DFT results

Within r²SCAN, AgTi2(PO4)3 (R-3c) is found to have an electronic part of the relative permittivity (εel) of 3.81, an ionic dielectric constant of 11.7, a refr. index of 1.95, a birefringence δ of 0.073, a below-gap reflectance of 0.104 and an electronic polarizability of 26.8 Å³ per formula unit.
Within HSE06, beta-Na₂U₂O₇ is found to have an electronic part of the relative permittivity (εel) of 3.56, a refr. index of 1.89, a birefringence δ of 0.213, a below-gap reflectance of 0.094 and an electronic polarizability of 17.6 Å³ per formula unit.
Within HSE06, AuCl (I4₁/amd) is found to have an electronic part of the relative permittivity (εel) of 4.86, a refr. index of 2.20, a birefringence δ of 0.025, a below-gap reflectance of 0.141 and an electronic polarizability of 6.52 Å³ per formula unit.
MgHgCd₂S₄ (I4̄2m) was studied in r²SCAN and r²SCAN+rVV10, where its electronic part of the relative permittivity (εel) equals 5.50, its ionic dielectric constant equals 4.53, its refr. index equals 2.34, its birefringence δ equals 0.012, its below-gap reflectance equals 0.162 and its electronic polarizability equals 28.0 Å³ per formula unit.
Within HSE06, β-BaP₂O₆ is found to have an electronic part of the relative permittivity (εel) of 2.60, a refr. index of 1.61, a birefringence δ of 0.006, a below-gap reflectance of 0.055 and an electronic polarizability of 10.5 Å³ per formula unit. Experiment gives BaP2O6 (amorphous) a refractive index of 1.5899 (at 546.1 nm).
Within HSE06, Fe₂SiO₄ (Pnma) is found to have an electronic part of the relative permittivity (εel) of 3.41, a refr. index of 1.85, a birefringence δ of 0.049, a below-gap reflectance of 0.088 and an electronic polarizability of 8.23 Å³ per formula unit. When Fe2SiO4 (Pnma) is measured, the electronic permittivity is 3.35 (along a, 295 K, oscillator fit to polarized infrared reflectance), the refractive index is 1.865 (olivine, at 589 nm, mean index) and the size of the birefringence is 0.051 (fayalite, at 589 nm).
Within HSE06, K2SO4 (Pnma) is found to have an electronic part of the relative permittivity (εel) of 2.24, a refr. index of 1.50, a birefringence δ of 0.006, a below-gap reflectance of 0.039 and an electronic polarizability of 7.48 Å³ per formula unit. In the lab, it shows a refractive index of 1.4947 (arcanite, at 589 nm) and a size of the birefringence of 0.004.
Within HSE06, Ca₄GeSe₅ (I4) is found to have an electronic part of the relative permittivity (εel) of 6.25, a refr. index of 2.50, a birefringence δ of 0.003, a below-gap reflectance of 0.184 and an electronic polarizability of 38.6 Å³ per formula unit.
RbZnP₃O₉ (R32) was studied in r²SCAN (remark: has imaginary modes), where its electronic part of the relative permittivity (εel) equals 2.27, its refr. index equals 1.51, its birefringence δ equals 0.012, its below-gap reflectance equals 0.041, its electronic polarizability equals 15.9 Å³ per formula unit and its highest polar longitudinal optical phonon frequency equals 1324 1/cm.
Within HSE06, Y₄MnOS₆ (P6₃mc) is found to have an electronic part of the relative permittivity (εel) of 6.46, a refr. index of 2.54, a birefringence δ of 0.036, a below-gap reflectance of 0.190 and an electronic polarizability of 36.1 Å³ per formula unit.
PuBr3-type NdBr₃ was studied in HSE06, where its electronic part of the relative permittivity (εel) equals 4.07, its refr. index equals 2.02, its birefringence δ equals 0.195, its below-gap reflectance equals 0.114 and its electronic polarizability equals 14.4 Å³ per formula unit.
Within r²SCAN, Sr₄Al₆CrO₁₆ (I4̄m2) (remark: has imaginary modes) is found to have an electronic part of the relative permittivity (εel) of 2.64, a refr. index of 1.62, a birefringence δ of 0.005, a below-gap reflectance of 0.057, an electronic polarizability of 35.6 Å³ per formula unit and a highest polar longitudinal optical phonon frequency of 992 1/cm.
Within r²SCAN, Ho₃CuGeS₇ (P6₃) is found to have an electronic part of the relative permittivity (εel) of 7.12, an ionic dielectric constant of 7.85, a refr. index of 2.67, a birefringence δ of 0.034, a below-gap reflectance of 0.207 and an electronic polarizability of 38.7 Å³ per formula unit.
La₂Be₂GeO₇ (P4̄2₁m) was studied in r²SCAN, where its electronic part of the relative permittivity (εel) equals 3.66, its ionic dielectric constant equals 9.07, its refr. index equals 1.91, its birefringence δ equals 0.051, its below-gap reflectance equals 0.098 and its electronic polarizability equals 16.4 Å³ per formula unit.
RbHSO₄ (P2₁/c) was studied in r²SCAN, where its electronic part of the relative permittivity (εel) equals 2.21, its ionic dielectric constant equals 3.27, its refr. index equals 1.49, its birefringence δ equals 0.049, its below-gap reflectance equals 0.038 and its electronic polarizability equals 7.06 Å³ per formula unit. When RbHSO4 (P21/c) is measured, the refractive index is 1.473 (at 589 nm, only one index listed).
Within HSE06, Zn₂WMoN₄ (P6̄m2) is found to have an electronic part of the relative permittivity (εel) of 11.9, a refr. index of 3.44, a birefringence δ of 0.843, a below-gap reflectance of 0.302 and an electronic polarizability of 14.7 Å³ per formula unit.